Simulation summary

## Cd2SSe (No. 156)
LAK results
atomic volume: 28.4 Å3/atom

## wurtzite indium phosphide (No. 186)
GW (G0W0 from LDA) results
calculated direct gap Eg,dir: 1.281 eV
experiment: InP (P63mc): band gap 1.42 eV (nanostructure, 300 K, photoluminescence)

## GaAlN2 (No. 31), (100)-plane biaxial strain: -3%
DFT-PBEsol results
reciprocal of the direction-averaged inverse hole effective mass: 0.634 m₀
energy relative to the unstrained structure: 24.09 meV/atom
average in-plane stress (tensile positive): -11.64 GPa

## B5N2As3 (No. 44), at 4 GPa
PET-OMat-S (machine-learned potential) results
atomic volume: 10.2 Å3/atom

## Zr3Ti3Hg2 (No. 155), (10-10)-plane biaxial strain: +2%
PET-OMat-S (machine-learned potential) results
atomic volume: 20.3 Å3/atom

## YSc2N3 (No. 63), -1.5% axial strain in the [010] direction
PET-OMat-S (machine-learned potential) results
remark: without LO-TO splitting
highest-frequency Γ mode without LO–TO splitting: 599 cm^-1

## yttrium niobate (No. 119), -1% axial strain in the [110] direction
MACE-MPA-0 (machine-learned potential) results
atomic volume: 15.3 Å3/atom
experiment: unstrained YNbO4 (C2/c): volume 12.22 Å³/atom (diffraction)

## Cd4SSeTe2 (No. 6), at 2 GPa
Stillinger-Weber (force field) results
atomic volume: 28.8 Å3/atom

## TaNb2Ru9 (No. 123), -1.6% axial strain in the [110] direction
DFT-PBE results
unit-cell parameter a: 3.862 Å
cell length c: 11.79 Å
ρ_calc: 12.05 g/cc
mean nearest-neighbor separation: 2.708 Å
shortest bond length from Ta to its first coordination sphere: 2.708 Å
maximum first-shell bond length around tantalum: 2.757 Å

## ScInAlN3 (No. 8), (001)-plane biaxial strain: -2.4%
DFT-PBEsol results
reciprocal of the direction-averaged inverse hole effective mass: 0.955 m₀
energy relative to the unstrained structure: 15.83 meV/atom
average in-plane stress (tensile positive): -9.758 GPa

## BaMoSe4 (No. 88)
DFT-PBEsol results
formation energy from the elements: -0.77 eV/atom

## Na3AsS4 (I-43m)
HSE06@PBE results
calculated direct gap Eg,dir: 2.544 eV